DFT results

| Compound | Symmetry | Case | measured | Theory | Remark | Result |
|---|---|---|---|---|---|---|
| MgSc3O | #221 | - | - | r²SCAN+rVV10 | - | formation energy per atom -1.35 eV/atom |
| K7Cs6 | #194 | - | - | r²SCAN+rVV10 | - | formation energy per atom 0.00 eV/atom |
| HfGeSe | #129 | - | volume 18.61 Å³/atom (diffraction) | r2SCAN | - | volume per atom 18.8 Å³/atom |
| CaLaAlO4 | I4mm | - | - | HSE06 | - | calculated bandgap 4.47 eV |
| Sb3AsTe6 | #11 | - | - | r2SCAN | - | formation energy of the most stable exchange antisite pair -0.13 eV |
| rhodium ditelluride (RhTe2) | #205 | - | - | r²SCAN+rVV10 | - | shear modulus 58 GPa; Young modulus 147 GPa |
| Al6Ta18C13 | #189 | non-spin-polarized | - | r2SCAN | - | volume per atom 13.0 Å³/atom |
| NdLuO3 | Pnma | face: (1 0 0), atoms: as cut | - | a search for surface states (r²SCAN) | 4f levels left out | calculated total in-gap energy width of surface states 3.50 eV; calculated in-gap extent of occupied surface states above the bulk VBM 1.36 eV; calculated energy depth to which empty surface states extend into the bandgap 2.15 eV |
| Cu8Si | I4/mmm | - | - | r2SCAN | - | average formation energy E_f for a vacancy set 0.82 eV |
| ordered Sr0.8Ca0.2Cl2 | #71 | - | - | HSE06 | - | calculated minimum vertical gap between the valence and conduction bands 6.57 eV; calculated electronic band gap E_g with SOC included 6.52 eV; ρ 2.95 g/cc; signed distance to the hull of all other phases (positive above) 14 meV/atom |
| Al6Ca4O12Se | #217 | - | - | r2SCAN | - | bulk modulus K 94 GPa |
| SnZr3O8 (1-11) surface | #1 | - | - | r2SCAN | - | surface energy σ 1.39 J/m² |
| ordered Mg0.5Cd0.5Se0.5S0.5 | #156 | - | - | r2SCAN | - | total magnetic moment per atom 0.00 μB/atom |
| Fe10ScSi2 | #71 | - | - | r2SCAN | - | max. atomic moment 2.81 Bohr magnetons; μ_0M_s 1.69 T; unsigned degree of spin polarisation at E_F 16 %; energetic preference for ferromagnetism over the lowest-lying alternative ordering 155 meV per magnetic atom |
| Sc3CaNaTe6 | #5 | - | - | r²SCAN+rVV10 | - | ρ 4.82 g/cc; E_coh 4.33 eV/atom |
| InGa7As8 | F-43m | interstitial Li | - | a hydrogen-like model (on r²SCAN's band mass) | a hydrogen-like estimate | donor energy level below the bottom of the conduction band 0.00 eV; depth of the defect's deepest level from the nearer band edge 0.00 eV |